First-principles data

## Rh3Al in P63/mmc, Ga substituting for Al, 1 in 6
LDA results
density of states within about 0.4 eV of the Fermi level: 0.939 states/eV per atom

## Sn$_2$SSe in P2$_1$/m, isolated sheet, 2 layers thick
LAK results
electron affinity: 3.2 eV

## Cd2Zn2Se3Te in Pmm2, P substituting for Se (site 2 of 2), 1 in 12
MACE-MPA-0 (machine-learned potential) results
substitution energy: 1.1 eV

## GeAsSe in Pnna, isolated sheet, 2 layers thick
HSEsol results
electron affinity: 3.8 eV

## ScInGaAlSe$_6$ in R3
PBEsol results
volume: 23 Å³/atom

## fcc Fe in Fm-3m, (110) surface, 9.9 Å film
PBE results
magnetic moment: 2.0 μB/atom

## Hf3Zr2CN4 in Cm
LDA results
density of states within about 0.4 eV of the Fermi level: 0.274 states/eV per atom

## TaNbP$_2$ in P-6m2, (11-20)-oriented surface, 4.9 Å thin film
PBEsol results
mean distance to the nearest neighbour: 2.485 Å
distance between the film's outermost nuclei: 3.634 Å
shortest distance between two atoms: 2.468 Å

## t-hafnium oxide, (100)-oriented surface, 5.3 Å thin film
PBE0@PBE results
ionization potential: 6.1 eV

## carbon in Fd-3m, (110)-oriented surface, 15.1 Å film with H-terminated surfaces
revPBE+D3(BJ) results
ionization potential: 2.9 eV

## manganese disulfide in P-1
r2SCAN+D3(BJ) results
volume: 16 Å³/atom
experimental value: MnS2 (Pa-3): volume 18.76 Å³/atom (diffraction)

## alpha-MoB2 in P6/mmm, (11-20) surface, 13.6 Å film
PBEsol results
surface energy: 2.6 J/m2